tantalum disulfide (TaS$_2$), sheet, isotropic in-plane strain of +1% | PET-OMat-S (machine-learned potential) | lowest optical phonon at the zone centre (negative if imaginary): 222.2 cm⁻¹
Al$_2$Pb (#164) | LAK | calculated band gap: 0.00 eV
WS2, sheet, +2% biaxial strain in its plane | WC (remark: without LO-TO splitting) | highest zone-center phonon frequency: 426 cm-1
Y$_2$MnFePb$_2$ (#115) | PET-OMat-S (machine-learned potential) (remark: without LO-TO splitting) | highest zone-center phonon frequency: 192 cm-1
Na$_2$PdBr$_3$Cl (#38) | GGA-PBEsol | mean electron effective mass: 0.61 m_e
K2CO3 (P21/c) | r²SCAN | energy relative to the P63/mmc structure: -14.64 meV/atom
HfMoTi$_2$O$_8$ (#89) | GGA-PBE | formation energy: -2.69 eV/atom
TiWAl$_2$Co$_2$ (#6) | GGA-PBE | density of states within about 0.4 eV of the Fermi level: 1.068 states/eV per atom | energy relative to the Imm2 order: 19.46 meV/atom
WPb2 (P6222), at 1.5 GPa | PET-OMAD-S (machine-learned potential) | volume: 21.4 Å³/atom
CuIn4 (I4/mmm) | r2SCAN+rVV10 | density of states within about 0.2 eV of the Fermi level: 0.421 states/eV per atom
Cs$_2$MgH$_2$F$_2$ (#139) | GGA-PBE | calculated smallest direct gap: 3.852 eV
Ca$_3$CdF$_8$ (#65) | SevenNet-l3i5 (machine-learned potential) | volume: 14.0 Å³/atom
Ga5AlN3Sb3 (Pm), +2% biaxial strain in the (010) plane, other dimensions held | GGA-PBE (remark: doubtful) | density of states within about 0.4 eV of the Fermi level: 0.145 states/eV per atom
Zr2VW3 (Cmmm) | SevenNet-0 (machine-learned potential) | lowest optical phonon at the zone centre (negative if imaginary): 26.86 cm⁻¹
aluminum antimonide (AlSb), -0.8% [110] uniaxial strain | r²SCAN | volume: 29.3 Å³/atom; vs lab value: unstrained AlSb (F-43m): volume 28.86 Å³/atom (diffraction)
titanium orthosilicate (TiSiO$_4$) (#216) | DFT-LDA | volume: 20.1 Å³/atom